DFT results

At the r2SCAN level, the hexagonal Hg<sub>3</sub>Mg<sub>5</sub>(11-22) surface (P6<sub>3</sub>/mcm) shows a surface energy σ of 0.68 J m⁻².
According to HSE06, trigonal Al<sub>2</sub>Ni<sub>6</sub>O<sub>9</sub> (P-31m) has a calculated bandgap energy of 5.01 eV.
At the r2SCAN level, orthorhombic CuSb<sub>2</sub> (Pnnm) shows a shear modulus μ of 24 GPa and a Young's modulus of elasticity of 66 GPa.
According to r2SCAN, tetragonal tungsten digermanide (I4/mmm) has a mean atomic volume of 15.1 Å³/atom.
At the PBEsol level, trigonal AlGa<sub>2</sub>Se<sub>3</sub> (P-31m) (compare: mixture) shows a PBEsol equilibrium volume of 25.21 Å³/atom and a PBEsol formation energy of -0.584 eV/atom.
According to HSE06, scandium orthoaluminate perovskite (Pnma) has a net magnetization of 0.00 μB per atom.
At the r2SCAN level, the (100) surface of Pd2AuHg (P4/mmm) shows a surface energy σ of 1.15 J m⁻².
According to r2SCAN+rVV10, tetragonal SnCuNi<sub>4</sub>CsS<sub>2</sub> (P4/mmm) has a formation energy per atom of -0.50 eV/atom.
According to r2SCAN, tetragonal Ti<sub>2</sub>Ge (I4/mmm) has a B<sub>0</sub> of 130 GPa.
At the r2SCAN level, tetragonal Ta<sub>3</sub>Si (I-4) shows a mean atomic volume of 16.8 Å³/atom.
At the HSE06 level, HfGe2O6 (C2/c) shows a calculated E<sub>g</sub>^dir of 5.93 eV and a calculated band gap with SOC of 5.90 eV.
At the r2SCAN+U level, Ag4MoO5 (I-4) shows a mass density of 6.04 g cm⁻³ and an energy above the convex hull of competing phases of 33 meV atom⁻¹.
According to r2SCAN+U+rVV10, triclinic Fe<sub>9</sub>Na<sub>7</sub>O<sub>18</sub> (P-1) has a mass density of 4.21 g cm⁻³ and an energy above the convex hull of competing phases of 43 meV atom⁻¹.
According to r2SCAN, the rhombohedral Al<sub>4</sub>GaRhNi<sub>4</sub>(11-20) surface (R3m) (remark: on (11−20), nearest to Rh) has a r2SCAN H<sub>2</sub>(g) dissociative chemisorption barrier of 0.1 eV.
At the the study of adsorption in HSE06 (starting from r2SCAN's structures) level, the hexagonal In<sub>3</sub>Nb<sub>6</sub>C<sub>4</sub>(0001) surface (P-6m2) shows a ΔE<sub>ads</sub>(CO) at the HSE06 level of 0.00 eV.
According to r2SCAN+rVV10, orthorhombic Bi<sub>4</sub>SrBa<sub>2</sub>Li<sub>4</sub> (Immm) has a formation energy per atom of -0.95 eV/atom.
According to r2SCAN, BaZn3(NH2)3ClF4 (P1) has a r2SCAN electronic dielectric constant of 2.50.
According to r2SCAN+U, monoclinic KCu<sub>3</sub>Ni<sub>3</sub>ScP<sub>8</sub>O<sub>28</sub> (P2) has a net magnetization of 0.00 μB per atom.
According to r2SCAN+rVV10, Ga6AlAs4Te4 (F-43m) has a net magnetization of 0.00 μB per atom.
At the r2SCAN level, the neutral thallium vacancy (V<sub>Tl</sub>) in monoclinic CdMgAgTlSe<sub>4</sub> (Pc) (Tl-rich) shows an energy of formation of 3.22 eV.
At the r2SCAN level, BaMg2Sb2 (P-3m1) shows a shear modulus μ of 27 GPa and a Young's modulus of elasticity of 67 GPa.
According to r2SCAN, monoclinic gallium antimonate (P2<sub>1</sub>/c) has a net magnetization of 0.00 μB per atom.
According to HSE06, 9R perovskite barium metasilicate has a calculated bandgap energy of 5.32 eV.
According to HSE06, BaSr2Sn2O7 (P42/mnm) (carriers: electrons) has a m<sub>e</sub>* (HSE06, lightest direction) of 0.32 mₑ, a maximum eigenvalue of the electron effective mass tensor at the HSE06 level of 0.59 mₑ, an assured m*<sub>DOS</sub>,e (HSE06) of 0.38 mₑ, an electron Fermi-surface complexity factor calculated with the HSE06 hybrid functional of 1, an assured HSE06 conduction-band complexity factor of 1 and a smallest HSE06-calculated vertical energy difference between the electron band and the next band near the CB edge of 0.11 eV.
At the r2SCAN level, orthorhombic Sn<sub>8</sub>HfSc<sub>3</sub> (C222) shows a net magnetization of 0.00 μB per atom.
As measured, PbO2 (Pbcn) has a density of 9.8 g/cm³ (α, columbite, X-ray density). At the HSE06 level, alpha-plumbic oxide shows a calculated E<sub>g</sub>^dir of 0.29 eV and a mass density of 9.81 g cm⁻³.
According to r2SCAN+rVV10, orthorhombic HfRbCs<sub>3</sub>O<sub>4</sub> (Ima2) has a mean atomic volume of 27.6 Å³/atom.
When GeO2 (P42/mnm) is measured, the static permittivity is 14.5 (single crystal, in the basal plane, infrared reflectance). According to r2SCAN, rutile germanium(IV) oxide (P4<sub>2</sub>/mnm) has an ε<sub>s</sub> of 13.0.
According to r2SCAN, TiPt6Bi (R-3m) (no spin) has a formation energy per atom of -0.50 eV/atom.
According to r2SCAN, the tetragonal GaNi<sub>2</sub>Si<sub>3</sub>(100) surface (P-4m2) (no spin) has a surface energy σ of 1.47 J m⁻².
According to r2SCAN+rVV10, the tetragonal SnZn<sub>2</sub>Ru<sub>4</sub>Ge(111) surface (P4/mmm) has a work function φ of 4.46 eV.
According to r2SCAN, hexagonal MoCoN<sub>2</sub> (P6<sub>3</sub>/mmc) has a B<sub>0</sub> of 279 GPa.